First-principles data

Measurements on GaAl3O6 (alloy, R-3c) find a band gap of 7.88 eV (film, XPS energy-loss onset). According to r2SCAN, GaAl₃O₆ (R3̄, No. 148) has a calculated lowest direct band-gap energy E_dir of 5.583 eV.
At the PBEsol+D3(BJ) level, the (100) In₅P₃Sb₂ surface (Imm2, No. 44) (8.6 Å film) shows an IP of 4.85 eV.
At the PBEsol level, CaAl₂Si₂ (P3̄m1, No. 164) shows a density of states within about 0.2 eV of the Fermi energy of 0.146 states/eV per atom.
According to r2SCAN, Pd substituting for Ag in Ag (Fm-3m) (1 in 27) (remark: doubtful) has a substitutional energy of -0.47 eV.
According to PBE, Ti incorporated on the In sublattice in InSb (indium monoantimonide) (Cmc2₁, No. 36) (under +3.6% of biaxial strain in the (11-20) plane, 6.25% Ti) (remark: doubtful: the moment doesn't fit the electron count, so bands are partly filled on this k-mesh) has a total spin moment ms of the cell of 0.750 μ_B and a largest local magnetic moment (spin contribution) of 0.643 μ_B.
According to GFN1-xTB (tight binding), a neutral Ge vacancy (site 4 of 9) in Ge₉Sn (R3m, No. 160) (30-atom cell) has a density of states within about 0.4 eV of the Fermi energy of 0.304 states/eV per atom.
According to PBE, Li₂TaNbO₆ (R3, No. 146) has a calculated largest eigenvalue gap in the neighborhood of the Fermi level of 3.591 eV and a calculated energy gap between occupied and unoccupied states of 3.591 eV.
Experiment gives MoS2 (P63/mmc) a formation enthalpy of -276 kJ/mol, or -0.954 eV/atom. According to vdW-DF-cx, 3R-MoS2 (R3m) (remark: doubtful: it includes the strain energy of another functional's geometry) has a formation energy per atom of -1.07 eV/atom.
At the MACE-MPA-0 (machine-learned potential) level, the (100) surface of WPtPd (Imm2) (6.9 Å film) shows an E_surf of 2.63 J m-2.
According to r2SCAN, InGaPSb (Pmc2₁, No. 26) has a mean atomic volume of 27.1 A^3/atom.
At the CHGNet 0.3.0 (machine-learned potential) level, ZnCdNi₄O₈ (I4̄m2, No. 119) shows a mean atomic volume of 11.0 A^3/atom.
According to PBE, neutral antisite Ga on the In sublattice (site 3 of 3) in In₃Ga₂As₅ (Cm, No. 8) (30-atom cell, from the pure elements) has a formation enthalpy of -0.18 eV.
According to PET-MAD-S 1.6 (machine-learned potential), Nb₄TaC₄N (Amm2, No. 38) has a mean atomic volume of 11.5 A^3/atom.
At the PBE level, the (100) In₄AlP₂As₃ surface (C2, No. 5) (4.7 Å film) shows a calculated energy band gap of 0.00 eV.
According to WC, a neutral Ge vacancy (site 2 of 5) in Ge₅C (P1̄, No. 2) (24-atom cell) has a density of states within about 0.4 eV of the Fermi energy of 0.222 states/eV per atom.
According to MACE-MPA-0 (machine-learned potential), Sr₂Ag₂AsPb (P6̄m2, No. 187) has a mean atomic volume of 28.5 A^3/atom.
At the r2SCAN level, the (100) CoNi₂Si₆ surface (Immm, No. 71) (3.8 Å film) (remark: doubtful) shows a density of states within about 0.2 eV of the Fermi energy of 0.290 states/eV per atom.
According to PBE, neutral antisite Au on the Sn sublattice (site 1 of 2) in Au₃Ag₃Sn₂ (Amm2, No. 38) (32-atom cell) has a mean outward relaxation of the nearest neighbours around the defect of -0.048 angstrom and a maximum host-atom displacement of 0.100 angstrom.
According to r2SCAN, Hf incorporated on the Sc sublattice in C15 ScAl₂ (Fd3̄m, No. 227) (1 in 8) has a substitutional energy of 0.11 eV.
In the lab, MgO (Fm-3m) shows a = 4.216 Å (rock salt, powder, 298 K, X-ray diffraction) and a density of 3.58 g/cm³ (Irtran 5). According to LDA, rocksalt magnesium monoxide has a lattice parameter along the a axis of 4.162 angstrom, a mass density of 3.714 g/cm^3, a ⟨dNN⟩ of 2.081 angstrom and a minimum nearest-neighbour distance of 2.081 angstrom.
At the PBE+D3(BJ) level, a freestanding sheet of ZrSSe (P3m1, No. 156) (4 layers) shows a ⟨dNN⟩ of 2.600 angstrom, an out-of-plane distance between the outermost atoms of 20.75 angstrom and a mean layer spacing of 5.898 angstrom.
At the HSE06 level, Li₄Ga₂AlInO₈ (C2, No. 5) (remark: doubtful: it includes the strain energy of another functional's geometry) shows a mixing energy relative to Li₂GaAlO₄ and Li₂GaInO₄ in the C2221 structure of 8.786 meV atom⁻¹.
According to PBEsol, the (110) NaCl-type gadolinium monosulfide surface (7.8 Å film) (remark: not the ground state) has a ⟨dNN⟩ of 2.712 angstrom, a slab thickness between the outermost nuclei of 5.970 angstrom and a minimum nearest-neighbour distance of 2.658 angstrom.
At the r2SCAN level, the (110) Ti₂HgSn surface (Pmmm, No. 47) (7.3 Å film) (remark: doubtful: it includes the strain energy of another functional's geometry) shows an E_surf of 1.14 J m-2.
According to PBE, a neutral O vacancy (next to 4 Mg) in CdMg₂O₃ (I4̄m2, No. 119) (30-atom cell, from the pure elements) has a formation enthalpy of 5.74 eV.
At the PBE level, the (11-20) surface of GaBSb2 (R3m) (4.1 Å film) shows an IP of 5.02 eV.
At the PBE level, the (112̄0) Al₂AsSb surface (R3m, No. 160) (10.6 Å film) shows an electron affinity of 4.41 eV.
According to PBE+D3, In2SeS (P-3m1) has a mh* (harmonic average over directions) of 0.175 m_e.
At the rev-vdW-DF2 level, the (100) SiGe surface (Iba2, No. 45) (6.8 Å film, hydrogen-capped) shows a calculated lowest direct band-gap energy E_dir of 0.883 eV.
At the WC level, Mg₄Se₃S (Pm3̄m, No. 221) (remark: doubtful: it includes the strain energy of another functional's geometry) shows a mixing energy relative to MgS and MgSe in the Fm3̄m structure of 15.59 meV atom⁻¹.
At the PBEsol level, a (100) slab of TaGa₃ (about 10 Å thick, with Pd for the outermost Ga) shows a ⟨dNN⟩ of 2.631 angstrom, an out-of-plane distance between the outermost atoms of 7.551 angstrom and a nearest-neighbour distance from a substitution site to the rest of the slab of 2.593 angstrom.
In the lab, TaC (phase not stated) shows a mean surface energy of 1.29 J/m² (1373 K). According to optB88-vdW, the (110) rocksalt tantalum(IV) carbide surface (Fm3̄m, No. 225) (7.9 Å film) (remark: doubtful: it includes the strain energy of another functional's geometry) has an E_surf of 3.54 J m-2.